DFT results

K2BrCl5 in C2/m was studied in HSE06, on the structure from r2SCAN+rVV10, where its electronic permittivity in HSE06 equals 3.20.

Within DFT-HSE06, InTe in C2/m, No. 12 is found to have a calculated least direct gap of 1.45 eV. In experiments on InTe (tetragonal TlSe-type, I4/mcm), the band gap is 0.4 eV (77 K, scanning tunnelling spectroscopy).

Be2PdNi in P4/mmm, No. 123 was studied in DFT-r2SCAN, where its phonon-limited resistivity at 300 K along the best direction in r2SCAN equals 6.58 μΩ cm, its ratio of the highest to the lowest resistivity by direction in r2SCAN equals 1.51, its phonon-limited resistivity at 77 K by Ziman's formula in r2SCAN equals 0.79 μΩ cm, its rise of the phonon-limited resistivity with temperature at 300 K in r2SCAN equals 0.42 % per K, its Drude lifetime of the electrons at 300 K in r2SCAN equals 17.6 fs and its plasma energy in r2SCAN equals 6.13 eV.

corundum-type V2O3 was studied in r2SCAN+rVV10, where its density equals 5.07 g/cm³, its energy above competing phases equals -44 meV/atom and its cohesive energy equals 6.39 eV/atom. Experiment gives V2O3 (R-3c) a density of 4.87 g/cm³ (corundum, given as specific gravity) and a cohesive energy of 6.21 eV per atom (heats of formation).